Task: estimate the HSE06 result for Ag2LaLuTe4 (Cmm2).
Answer: calculated E_gap 1.3 eV

Q: What does HSE06 give for potassium tetrabromoaluminate (I4_1/a)?
A: The calculated E_gap is 5.3 eV.

Q: What does r2SCAN give for YPt3H3 (P63/mmc)?
A: The calculated E_gap is 0.0 eV.

Q: What does HSE06 give for anti-bixbyite trimagnesium diphosphide?
A: The calculated E_gap is 2.2 eV.
As measured, it has a band gap of 1.6 eV (approximate value).

Task: estimate the HSE06 result for SbSeBr (Pnma).
Answer: calculated E_gap 1.9 eV
In the lab, it shows a band gap of 1.92 eV (single crystal, photoconductivity spectrum).

Q: What does HSE06 give for TlSbS2 (P4122)?
A: The calculated E_gap is 1.4 eV.
As measured, TlSbS2 (P-1) has a band gap of 1.56 eV (300 K, indirect, reflectivity).

Task: estimate the HSE06 result for HgLi3Te3Tl (Pmm2).
Answer: calculated E_gap 1.6 eV

Task: estimate the HSE06 result for BaHP (R3m).
Answer: calculated E_gap 1.5 eV

Task: estimate the optB86b-vdW result for HgKSb (P6_3/mmc).
Answer: calculated E_gap 0.0 eV
As measured, HgKSb (P63/mmc) has a band gap of 0.2 eV (roughly, an indirect gap, at 10 K, by angle-resolved photoemission, on a single crystal).

Q: What does HSE06+D3 give for AlInS3 (Cc)?
A: The calculated E_gap is 3.4 eV.

Task: estimate the r2SCAN result for Ag3CsRb2Sb2 (R3m).
Answer: calculated E_gap 1.6 eV

Q: What does r²SCAN+U give for CoO2Tl (P2_1/m)?
A: The calculated E_gap is 1.2 eV.

Q: What does HSE06 with spin-orbit coupling give for rock-salt silver(I) bromide (Fm-3m)?
A: The calculated E_gap is 1.9 eV.
Measurements on it find a band gap of 2.68 eV.

Task: estimate the HSE06 result for GaITe (Pnnm).
Answer: calculated E_gap 2.4 eV

Task: estimate the r2SCAN result for FeRh3 (P63/mmc).
Answer: calculated E_gap 0.0 eV

Task: estimate the r2SCAN result for GeLaSi (P-6m2).
Answer: calculated E_gap 0.0 eV

Q: What does HSE06 give for magnesium rubidium phosphate (Pna2_1)?
A: The calculated E_gap is 6.4 eV.

Task: estimate the HSE06 result for chalcopyrite magnesium silicon nitride.
Answer: calculated E_gap 4.8 eV
When MgSiN2 (wurtzite-type superstructure, orthorhombic, Pna21) is measured, the band gap is 5.6 eV (powder, X-ray absorption and emission spectroscopy).

Task: estimate the HSE06 result for Ge5Te4S (R3m).
Answer: calculated E_gap 0.6 eV

Q: What does HSE06 give for LaBO3 (Pnma)?
A: The calculated E_gap is 6.7 eV.

Task: estimate the r2SCAN result for AgRhS2 (Fd-3m).
Answer: calculated E_gap 0.5 eV

Task: estimate the HSE06 result for LiGe2SbO6 (C2/c).
Answer: calculated E_gap 4.1 eV

Task: estimate the DD-r²SCANH with spin-orbit coupling result for CF2Y2 (P-3m1).
Answer: calculated E_gap 2.3 eV

Task: estimate the HSE06 result for Cl4K2OSe (P4mm).
Answer: calculated E_gap 3.6 eV

Task: estimate the r2SCAN result for AcPt3 (Pm-3m).
Answer: calculated E_gap 0.0 eV

Q: What does r²SCAN+rVV10 give for Bi3Cl2NaO4 (Amm2)?
A: The calculated E_gap is 3.0 eV.
Experiment gives Bi3Cl2NaO4 (alloy, I4/mmm) a band gap of 3.04 eV (UV-vis diffuse reflectance).

Q: What does HSE06 give for AuHSr (P4/nmm)?
A: The calculated E_gap is 1.0 eV.

Q: What does HSE06 give for BH10Li4N3 (I2_13)?
A: The calculated E_gap is 5.2 eV.

Task: estimate the HSE06 result for AsO6Sb3 (P2_1).
Answer: calculated E_gap 3.2 eV

Task: estimate the evGW0 result for CsGeI3 (R3m).
Answer: calculated E_gap 1.4 eV
Experimentally, it has a band gap of 1.53 eV.

Q: What does r²SCAN+U give for wurtzite LiF (P63mc) (no spin)?
A: The calculated E_gap is 8.6 eV.
Measurements on LiF (rock-salt, Fm-3m) find a band gap of 14.0 eV (approximate).

Task: estimate the HSE06 result for BaP2Pb2 (P6_3/mmc).
Answer: calculated E_gap 0.5 eV